Simulation summary

compound & symmetry & case & experiment & method & volume [Å³/atom] \\
\hline
Ti2PtPdSi2 & Pmn21 & -2.4% uniaxial strain along [001] & - & GGA-PBE & 14.8 \\
double perovskite TaYBa₂O₆ & Fm-3m & - & - & GGA-PBE & 15.5 \\
tetragonal Ti₂LaNaO₆ & P4/mmm & - & - & GGA-PBEsol & 11.6 \\
hexagonal ScTe & P6₃/mmc & - & volume 24.71 Å³/atom (293 K, diffraction) & GGA-PBEsol & 24.4 \\
orthorhombic ordered AlAs₀.₇₅Sb₀.₂₅ & Pmm2 & - & - & GGA-PBE & 25.1 \\
trigonal Bi₂Pt₂Te₅ & P-3m1 & - & - & DFT-LDA & 26.6 \\
FeCoB2 & I-4m2 & -0.75% biaxial strain in the (001) plane & - & GGA-PBE & 7.9 \\
hexagonal CrTiP & P-62m & - & volume 12.96 Å³/atom (diffraction) & r²SCAN & 12.6 \\
tetragonal TaSiAs & P4/nmm & (001) plane strained biaxially by +1% & unstrained TaSiAs (P4/nmm): volume 16.03 Å³/atom (diffraction) & GGA-PBEsol & 16.1 \\
Ni3In5Sn3Sb & Amm2 & - & - & PET-OMat-S (machine-learned potential) & 23.0 \\
monoclinic MoWS₂Se₂ & Pm & (001) plane strained biaxially by -0.5% & - & PBE+D3(BJ) & 18.5 \\
Ba2LaTi3O9 & P-3m1 & - & - & PET-OMat-S (machine-learned potential) & 12.9 \\
hexagonal GaS & P-6m2 & - & GaS (P63/mmc): volume 21.57 Å³/atom (diffraction) & r²SCAN+D3(BJ) & 21.6 \\
GaInPSb & R3m & +0.8% uniaxial strain along [0001] & - & rev-vdW-DF2 & 28.3 \\
monoclinic FeLiAs₂O₇ & C2 & - & - & GGA-PBE & 12.2 \\
rhombohedral MnMo₆Se₈ & R-3 & - & - & GGA-PBEsol & 19.3 \\